Q: What does DFT-r2SCAN give for Zr₂VAl₃ in Cmcm?
A: The shear modulus is 91 GPa and the Young's modulus is 218 GPa.

Task: estimate the r2SCAN+rVV10 result for InGa3Sb3As in P3m1.
Answer: bulk modulus 57 GPa

Q: What does the study of a defect (r2SCAN, against HSE06's band edges) give for interstitial Na in AlOF in Pmn21?
A: The defect's formation energy in mid-gap, under the growth that favours it is 1.73 eV and the mid-gap cost of interstitial Na from its element is 0.69 eV.

Task: estimate the r2SCAN+rVV10 result for a (011̄5) slab of AgAu₃Bi₂ in R3̄m (remark: perhaps lowered by a distortion).
Answer: surface energy 0.93 J/m2

Task: estimate the DFT-r2SCAN result for zirconium nitride in P6₃/mmc.
Answer: formation energy -1.89 eV/atom
Experiment gives ZrN (Fm-3m) a formation enthalpy of -365.3 kJ/mol (298 K, NIST-JANAF thermochemical tables).

Task: estimate the r2SCAN+rVV10 result for Rb₂PtSnSe₄ in I4/mcm.
Answer: bulk modulus 27 GPa

Q: What does HSEsol give for Mg₈Zn₃GaSe₁₂ in P1?
A: The computed band gap is 1.32 eV.

Task: estimate the r2SCAN+rVV10 result for KAgSe in P4/nmm.
Answer: formation energy -0.80 eV/atom

Task: estimate the r2SCAN+rVV10 result for VSiSe3 in R-3.
Answer: computed band gap 0.40 eV

Task: estimate the r2SCAN+rVV10 result for Zn2Sn2Sb3As in C2.
Answer: formation energy -0.11 eV/atom

Q: What does r2SCAN+rVV10 give for a (111̄) slab of NdAgCl₄ in P1̄?
A: The surface energy is 0.28 J/m2.

Q: What does DFT-HSE06 give for Zn4V2O9 in P21?
A: The net magnetic moment is 0.00 μB/atom.

Q: What does DFT-HSE06 give for AlThTaO6 in P212121?
A: The formation energy is -3.31 eV/atom.

Q: What does DFT-r2SCAN give for PbAu₂O₄ in I4₁/a?
A: The binding energy of a hydrogen-like donor is 62.2 meV, the orbital radius of a hydrogen-like donor is 6.6 Å and the static permittivity that screens a point charge is 18.6.

Task: estimate the DFT-r2SCAN result for MnAs in F-43m.
Answer: net magnetic moment 2.00 μB/atom
Measurements on MnAs (hexagonal NiAs-type, P63/mmc) find a saturation moment per atom of 1.7 μB (single crystal, 0 K, magnetization).

Task: estimate the the study of adsorption in BEEF-vdW (on RPBE's structures) result for the (0001) surface of Hf2Zr2Hg2C3 in P-3m1 (slab: large).
Answer: spread of the adsorption energy of O over BEEF-vdW's ensemble 0.21 eV